{"compound": "Ir4B3", "space_group": "Fmm2", "method": "r²SCAN", "volume [Å³ per atom]": 11}
{"compound": "D4 silver antimony telluride", "method": "r²SCAN", "volume [Å³ per atom]": 28, "observed": "AgSbTe2 (P4/mmm): volume = 27.91 Å³/atom (293 K, diffraction)"}
{"compound": "Li₂SrTiSe₄", "space_group": "No. 121", "method": "r²SCAN", "volume [Å³ per atom]": 25}
{"compound": "LiMgTaO₃", "space_group": "No. 44", "method": "r2SCAN+rVV10", "volume [Å³ per atom]": 9}